Calculated properties

Task: estimate the vdW-DF2 result for Ga5P3As2 (space group R3m, no. 160).
Answer: mean electron effective mass 0.05 m_e

Task: estimate the MACE-MPA-0 (machine-learned potential) result for Sc2Al3B3N8 (space group Pm, no. 6).
Answer: volume 10 Å³/atom

Q: What does PW91 give for NbNi2Zn (space group P4/mmm, no. 123)?
A: The density of states within about 0.2 eV of the Fermi level is 0.560 states/eV per atom and the mean Fermi velocity is 4.196 10⁵ m/s.

Task: estimate the DFT (PBEsol) result for antifluorite Rb2S (at a pressure of 1 GPa).
Answer: lowest optical phonon at the zone centre (negative if imaginary) 88.19 cm⁻¹, mean electronic relative permittivity 3.302, long-wavelength refractive index (mean over directions) 1.817 and birefringence (extraordinary less ordinary index) 0.000

Q: What does PET-OMAD-S+D3(BJ) (machine-learned potential) give for In5GaTe2Se4 (space group P3m1, no. 156) (remark: without LO-TO splitting)?
A: The highest zone-center phonon frequency is 250 cm-1.

Task: estimate the DFT (PBE) result for InGaAlN3 (space group P3m1, no. 156).
Answer: bulk modulus 201 GPa

Task: estimate the PBE+D3(BJ) result for Zr2S3Te (space group P3m1) (on the lattice of Sn2S3Te).
Answer: mean distance to the nearest neighbour 2.621 Å and mean distance from the Zr site to its 6 nearest neighbours 2.654 Å

Experiment gives Na2O (Fm-3m) a volume of 14.25 Å³/atom (diffraction).
Q: What does PET-OMat-S (machine-learned potential) give for Na2O (space group Pn-3m, no. 224)?
A: The volume is 22 Å³/atom.

Q: What does DFT (PBE) give for Zr2Ni3Ge2Si2 (space group Cmce)?
A: The net magnetic moment is 0.0 μB/atom.

In experiments on Rb2PdC2 (P-3m1), the optical gap is 2.77 eV (at the absorption edge's inflection point, at an unstated temperature, by diffuse reflectance, on a powder).
Task: estimate the DFT (PBE) result for Rb2PdC2 (space group P-3m1, no. 164).
Answer: calculated band gap 1.5 eV

Q: What does DFT (PBEsol) give for 21R-SiC (space group R3m, no. 160) (-0.5% uniaxial strain parallel to [0001])?
A: The mean transverse strain is 0.049 %.

Task: estimate the PET-OMat-S (machine-learned potential) result for MgTe (space group P63mc, no. 186) (at a pressure of 1.5 GPa).
Answer: volume 33 Å³/atom

Task: estimate the r2SCAN+rVV10 result for 1T-HfSe2 (space group P-3m1, no. 164) (+1.5% biaxial strain parallel to (0001)).
Answer: lowest optical phonon at the zone centre (negative if imaginary) 103.8 cm⁻¹

In the lab, BeO (P63mc) shows a volume of 6.90 Å³/atom (diffraction).
Q: What does Tersoff (force field) give for wurtzite BeO (space group P63mc, no. 186)?
A: The volume is 7 Å³/atom.

Q: What does PET-OMat-S (machine-learned potential) give for CoGe (space group Pnma, no. 62)?
A: The volume is 13 Å³/atom.

Q: What does LAK give for Fe4Co3Pd (space group P4/mmm)?
A: The calculated band gap is 0.0 eV.